At the vdW-DF-C09 level, monoclinic Y4CoAg(100) (C2/c) (film 12.2 angstroms in thickness) shows a calculated bandgap energy of 0.0 eV. At the r²SCAN level, tetragonal ScNi2Al2 (P4/nmm) shows a calculated bandgap energy of 0.0 eV. According to HSE06, tetragonal Tl2SeCl2Br4 (I4/m) has a calculated bandgap energy of 2.4 eV. Measurements on Mg2GeO4 (spinel, Fd-3m) find an optical gap of 5.1 eV (film, spectroscopic ellipsometry). According to TASK, orthorhombic Mg2GeO4 (Pbam) has a calculated bandgap energy of 5.6 eV. According to HSE06+D3, orthorhombic AgHS (Aem2) has a calculated bandgap energy of 3.0 eV. At the HISS level, the (001) surface of VW5Mo6 (Immm) (6.6 Å film) shows a calculated bandgap energy of 0.0 eV. According to HSE06, tetragonal Y2Sc2Ge2N (I4/mmm) has a calculated bandgap energy of 0.0 eV. According to HSE06, monoclinic Ag2Te3S (Cc) has a calculated bandgap energy of 0.0 eV. According to LDA, the (100) surface of Zr2N2O (I4/mmm) (10.0 Å film) has a calculated bandgap energy of 1.9 eV. According to HSE06, Be6Hg2Mg3ZnTe12 (Cm) has a calculated bandgap energy of 1.6 eV. According to evGW0@r2SCAN, rhombohedral Cs4MgAsP (R3m) has a calculated bandgap energy of 1.5 eV. At the LDA level, cubic RuPtP (F-43m) shows a calculated bandgap energy of 0.0 eV. According to HSE06, tetragonal CrMnAl (I4mm) has a calculated bandgap energy of 0.0 eV. According to GGA-PBEsol, TaVFe (Imma) has a calculated bandgap energy of 0.0 eV. Experimentally, CePdAl3 (alloy, I4mm) has a band gap of 0 eV (metallic, no gap). According to HSE06, CePdAl3 (I4mm) has a calculated bandgap energy of 0.0 eV. At the HSE12+SOC level, monoclinic Sr2In3Bi2(110) (C2/m) (film 9.5 angstroms in thickness) shows a calculated bandgap energy of 0.0 eV. Experiment gives bulk YS (Fm-3m) a band gap of 0 eV (a metal, no gap). According to r²SCAN, B1 YS(001) (film 16.4 angstroms in thickness) has a calculated bandgap energy of 0.0 eV. According to r²SCAN, monoclinic CdSc2In (C2/m) has a calculated bandgap energy of 0.0 eV. At the r²SCAN level, trigonal Y3PBi2(10-10) (P-3m1) (film 7.3 angstroms in thickness) shows a calculated bandgap energy of 0.0 eV. At the GGA-PBEsol level, trigonal TaCrGaC(11-20) (P-3m1) (film 6.0 angstroms in thickness) shows a calculated bandgap energy of 0.0 eV. At the GW (G0W0 from r2SCAN) level, hexagonal Al3As2Sb(10-10) (P63mc) (film 7.1 angstroms in thickness) shows a calculated bandgap energy of 2.1 eV. According to HISS, trigonal PdAuNiSn2 (P3m1) has a calculated bandgap energy of 0.0 eV. According to HSE06, monoclinic CuBi3O6(110) (P2/m) (film 6.3 angstroms in thickness) has a calculated bandgap energy of 2.0 eV. At the LDA level, trigonal Pb3Se2Te(11-20) (P-3m1) (film 8.8 angstroms in thickness) shows a calculated bandgap energy of 1.0 eV. At the HISS level, trigonal Hf4Sb2AsP(11-20) (P-3m1) (film 9.5 angstroms in thickness) shows a calculated bandgap energy of 0.0 eV. At the HSE06 level, ScPtGe (Pnma) shows a calculated bandgap energy of 0.0 eV. At the HSE06 level, tetragonal Mg2CdZnO4(100) (I-42m) (film 4.7 angstroms in thickness) shows a calculated bandgap energy of 1.0 eV. According to GGA-PBEsol, monoclinic Fe2Ir(110) (C2/m) (film 7.9 angstroms in thickness) has a calculated bandgap energy of 0.0 eV. At the HSE06 level, rhombohedral Sc2Au4ZnGa(11-20) (R-3m) (film 4.6 angstroms in thickness) shows a calculated bandgap energy of 0.0 eV. At the PBEsol0 level, triclinic Be4Si4SbNAs6 (P1) shows a calculated bandgap energy of 1.2 eV. Experiment gives CrCl3 (R-3) an optical gap of 1.76 eV (single crystal, low-temperature absorbance). At the GW (G0W0 from r2SCAN) level, rhombohedral CrCl3 (R-3) shows a calculated bandgap energy of 4.3 eV. According to GGA-PBEsol, tetragonal VCr2CoRh4 (I4/mmm) (remark: doubtful) has a calculated bandgap energy of 0.0 eV.